First-principles data

[GGA-PBEsol] BaLaSi2 [Cmcm], (100) surface, 4.6 Å film: vacuum work function = 2.75 eV
[GGA-PBEsol] Ca3Au6Si5Ge [#42]: density of states within about 0.4 eV of the Fermi energy = 0.288 states/eV per atom, formation energy referenced to the I4/mmm phases of CaAu2Ge2 and CaAu2Si2 = -0.075 meV atom⁻¹
[r²SCAN] VPt3 [Pmmn]: atomic volume = 14.6 Å^3/atom; vs experiment: VPt3 (Pm-3m): volume = 14.49 Å³/atom (diffraction)
[SevenNet-l3i5 (machine-learned potential)] YPt2Ga [#194]: bulk modulus K = 121 GPa